Calculated properties

| Formula | Space group | expt. | Method | Remark | Result |
|---|---|---|---|---|---|
| BaI4 | P21, #4 | - | DFT-HSE06 | - | calculated energy band gap 2.28 eV |
| Ca2MgN | R-3m | - | r2SCAN+rVV10 | - | optical transmission window width above the lowest-energy plasmon 0.00 eV; width of the hyperbolic energy window 1.65 eV; CIE 1976 a,b chroma 16; color coordinate L* 76; a* value 7; b* 14 |
| AgRbSb2Te4 | R-3m, #166 | - | r2SCAN+rVV10 | - | ΔHf -0.34 eV atom⁻¹ |
| TiHg2CaCl6 | Fm-3m, #225 | - | r2SCAN+rVV10 | - | net magnetization 0.00 μ_B/atom |
| BiLiSe2 | R-3m, #166 | - | DFT-PBEsol | without LO-TO splitting | highest-frequency Γ mode without LO–TO splitting 230 cm-1 |
| HgTh | Pm-3m, #221 | - | DFT-r2SCAN | - | net magnetization 0.00 μ_B/atom |
| KIBr2Cl2 | Fmmm, #69 | - | r2SCAN+rVV10 | - | calculated energy band gap 1.96 eV |
| Tl3SbO3 | R3m, #160 | - | HSE06 with spin-orbit coupling | - | HSE06 spin splitting at the conduction band minimum 64 meV; Eg (HSE06+SOC) 1.73 eV; proportion of spin along one axis at the top of the valence band (HSE06 functional) 93 %; HSE06 spin splitting at the valence band maximum 3 meV; αR (CBM, HSE06) 0.21 eV Å; VBM Rashba splitting coefficient calculated with HSE06 0.06 eV Å |
| Ga2CdI2Br6 | P-3, #147 | - | DFT-r2SCAN | - | effective hole mass mh* along the direction of largest mass 32.16 m0; hole DOS mass 13.98 m0; energy separation to the next band at the valence band maximum 0.20 eV; minimum VB1–VB2 splitting over states near the VBM 0.00 eV |
| Yb2IrIn8 | P4/mmm | - | DFT-r2SCAN | - | ΔHf -0.47 eV atom⁻¹ |
| IrLu2H2 | I4/mmm, #139 | - | DFT-r2SCAN | - | volumetric mass density 13.25 g cm⁻³; energy above the convex hull of competing phases 4 meV/atom; cohesion energy 4.95 eV atom⁻¹; DOS(EF) 0.20 per eV per atom |
| caesium silver bismuth chloride (Cs2AgBiCl6) | P-3m1, #164 | Cs2AgBiCl6 (Fm-3m): highest zone-centre phonon 280 cm⁻¹ (single crystal, Raman spectroscopy at 532 nm) | r2SCAN+rVV10 | without LO-TO splitting | highest-frequency Γ mode without LO–TO splitting 260 cm-1 |
| BeCuSe2 | P-4m2, #115 | - | DFT-PBEsol | - | resistivity of a square wire of width 8 nm at 300 K 39.9 μΩ cm |
| Hf2KS4 | P2/m, #10 | - | r2SCAN+rVV10 | - | spin polarization P of the electric current (P < 0 for minority spin) 0.0 %; rms Fermi velocity 5.28 10⁵ m/s; lowest Drude plasma frequency in any crystal direction 0.62 eV; ρλ figure of merit 28.7 10⁻¹⁶ Ω m²; ρ0λ along the optimal transport axis 18.5 10⁻¹⁶ Ω m²; highest ρλ among the transport axes 600.8 10⁻¹⁶ Ω m² |
| Al2Os3La | P6/mmm, #191 | - | DFT-r2SCAN | - | ΔHf -0.26 eV atom⁻¹ |
| ScSbTe | P4/nmm, #129 | - | DFT-r2SCAN | - | volumetric mass density 6.36 g cm⁻³; cohesion energy 3.92 eV atom⁻¹; DOS(EF) 0.185 per eV per atom |
| TiCaN2 | Pmmn, #59 | - | a calculation of effective masses (r2SCAN on HSE06's structure, without spin-orbit coupling) | - | effective hole mass mh* along the direction of largest mass 1.73 m0; energy separation to the next band at the valence band maximum 0.04 eV; closest approach in energy of the next band to the lowest conduction band in the vicinity of the CBM 1.66 eV; minimum VB1–VB2 splitting over states near the VBM 0.00 eV |
| NbULiO6 | P21/c, #14 | - | DFT-r2SCAN | - | bulk modulus 105 GPa |
| PbLiF3 | R3m, #160 | - | DFT-r2SCAN | - | net magnetization 0.00 μ_B/atom |
| Li4NCl | R-3m, #166 | - | DFT-r2SCAN | without LO-TO splitting | highest-frequency Γ mode without LO–TO splitting 621 cm-1 |
| tin difluoride (SnF2) | P42/mnm, #136 | SnF2 (C2/c): cohesive energy 3.81 eV per atom (heats of formation); SnF2 (monoclinic, C2/c): density 4.78 g/cm³ (292 K) | DFT-r2SCAN | - | volumetric mass density 4.56 g cm⁻³; energy above the convex hull of competing phases 190 meV/atom; cohesion energy 3.88 eV atom⁻¹ |
| BiSrO2Br | Cmcm, #63 | - | DFT-HSE06 | - | optical dielectric constant 3.93; frequency of the softest optical mode at the Brillouin-zone center 55 cm-1; highest zone-centre phonon wavenumber with the longitudinal-optical (LO) correction 597 cm-1 |
| RhAsO | Pca21, #29 | - | DFT-HSE06 | - | calculated energy band gap 2.22 eV |
| Ru3B5 | P-6m2, #187 | - | phonons alone in r2SCAN, at 300 K | - | r2SCAN electron mean free path at 300 K 15.5 nm |
| Sn16CaSr3 | Imm2, #44 | - | PBEsol, at 300 K with vibrations | - | atomic volume at 300 K with phonon contributions (PBEsol) 28.09 A^3/atom |
| Cu3TaTeSe3 | R3m | - | DFT-HSE06 | - | calculated energy band gap 2.18 eV |
| Tl2YNa | P4/mmm, #123 | - | DFT-r2SCAN | - | net magnetization 0.00 μ_B/atom |
| double perovskite WCdBa2O6 | Fm-3m, #225 | - | a calculation of effective masses (r2SCAN on HSE06's structure, without spin-orbit coupling) | - | direction-averaged hole mass 0.84 m0; electron density-of-states effective mass 3.94 m0; electron effective mass in the lightest direction 1.87 m0; heaviest principal electron mass 1.87 m0; CB to CB+1 separation ΔE at the CBM k-point 0.92 eV; hole DOS mass 9.14 m0 |
| copper monoiodide (CuI) | P63/mmc, #194 | CuI (cubic, F-43m): density 5.62 g/cm³ | optB86b-vdW | - | volumetric mass density 5.76 g cm⁻³ |
| SnAl2CdSb4 | I-42m, #121 | - | DFT-HSE06 | - | calculated energy band gap 1.05 eV |
| LiAlC2O6 | R-3, #148 | - | the Bethe-Salpeter equation (on r2SCAN's bands) | - | BSE-calculated electron–hole binding energy of the lowest-lying spin-singlet exciton 2.967 eV; E(first bright exciton) − E(S1) 1080 meV; exciton singlet–triplet splitting 366.9 meV |
| ZrCuSi | Pnma | - | DFT-r2SCAN | - | net magnetization 0.00 μ_B/atom |